DFT results

We ran PBEsol on YRh2GaPb in P4/nmm and found that its average volume per atom is 19.6 A^3/atom.
When Pb2In2O5 in Immm is calculated with SevenNet-l3i5 (machine-learned potential), the average volume per atom is 25.1 A^3/atom.
We ran PBEsol on Zn3ScInSe6 in R3 and found that its average volume per atom is 24.9 A^3/atom.
We ran SevenNet-0 (machine-learned potential) on LiFeSe2 in R-3m and found that its average volume per atom is 17.7 A^3/atom.
When WAl3 in I4/mmm is calculated with mBEEF, the average volume per atom is 14.7 A^3/atom.
We ran r2SCAN on Nb4CdGaC2 in P-6m2 and found that its average volume per atom is 15.2 A^3/atom.
When Ni6CuAgAl4 in I4/mmm is calculated with PBEsol, the average volume per atom is 11.9 A^3/atom.
We ran HSE06 on Lu5TiZn6 in Immm and found that its average volume per atom is 20.7 A^3/atom.
When C4O2Se4 in P21/c is calculated with HSE06+D3, the average volume per atom is 20.4 A^3/atom.
Measurements on PbTiO3 (I4/m) find a volume of 14.65 Å³/atom (293 K, diffraction). We ran MACE-MPA-0 (machine-learned potential) on pre-perovskite PbTiO3 in I4/m and found that its average volume per atom is 15.4 A^3/atom.
Experimentally, CO2 (Pa-3) at ambient pressure has a volume of 14.82 Å³/atom (150 K, diffraction). We ran HSE06+D3 on CO2-III (under an applied pressure of 6 GPa) and found that its average volume per atom is 11.2 A^3/atom.
We ran r2SCAN on V10MnCuSi4 in I-42m (under an applied pressure of 20 GPa) and found that its average volume per atom is 11.5 A^3/atom.
When TiVIr6 in P-6m2 is calculated with r2SCAN, the average volume per atom is 14.0 A^3/atom.
When MgCdHgSe3 in C2221 is calculated with r2SCAN, the average volume per atom is 28.2 A^3/atom.
We ran PBEsol on Mg3MoN4 in Pmn21 (+0.75% biaxial strain in the (010) plane) and found that its average volume per atom is 12.8 A^3/atom.
When Mg2SnGeP4 in I-4 is calculated with PBEsol, the average volume per atom is 23.3 A^3/atom.